Volume: calculated and measured

CsGaUO2(PO4)2 (P-1): calculated: r2SCAN meta-GGA 17.35 Å³/atom | lab: 17.00 Å³/atom (193 K, diffraction)
KNi4(PO4)3 (Pnnm): calculated: r2SCAN+U 11.86 Å³/atom | lab: 11.83 Å³/atom (diffraction)
Ca7Au3 (Pbca): calculated: r2SCAN meta-GGA 31.23 Å³/atom | lab: 31.17 Å³/atom (diffraction)
C15H26Br2N2Zn (P1): calculated: r2SCAN+rVV10 8.83 Å³/atom | lab: 9.39 Å³/atom (296 K, diffraction)
K2SbB3O8 (P21/c): calculated: r2SCAN meta-GGA 12.5 Å³/atom | lab: 12.45 Å³/atom (293 K, diffraction)
CsNbO(SO4)2 (Pnma): calculated: r2SCAN meta-GGA 15.97 Å³/atom | lab: 15.39 Å³/atom (diffraction)
SrBON (P21/c): calculated: r2SCAN meta-GGA 12.77 Å³/atom; HSE06 hybrid DFT 12.82 Å³/atom | lab: 12.76 Å³/atom (diffraction)
Nb5Ga13 (Cmmm): calculated: DFT (PBE) 16.28 Å³/atom; PET-OMAD-S (machine-learned potential) 15.66 Å³/atom; r2SCAN meta-GGA 15.88 Å³/atom | lab: 15.99 Å³/atom (diffraction)
NaMnZr2F11 (C2/m): calculated: PBE+U 15.29 Å³/atom; DFT (PBE) 15.24 Å³/atom; r2SCAN+U 14.74 Å³/atom | lab: 14.37 Å³/atom (293 K, diffraction)
Sr2LuRuO6 double perovskite: calculated: r2SCAN meta-GGA 13.34 Å³/atom; DFT (PBE) 13.64 Å³/atom; HSE06 hybrid DFT 13.29 Å³/atom | lab: 13.36 Å³/atom (diffraction)
C6H3Cl2OTl (P21/c): calculated: r2SCAN+rVV10 14.01 Å³/atom | lab: 14.44 Å³/atom (100 K, diffraction)
C16H8Br2N2O2 (P21/c): calculated: rVV10 11.09 Å³/atom; r2SCAN+D3(BJ) 11.12 Å³/atom; r2SCAN+rVV10 10.85 Å³/atom; HSE06+D3 11.55 Å³/atom; MACE-MPA-0+D3(BJ) (machine-learned potential) 11.8 Å³/atom | lab: 11.51 Å³/atom (298 K, diffraction)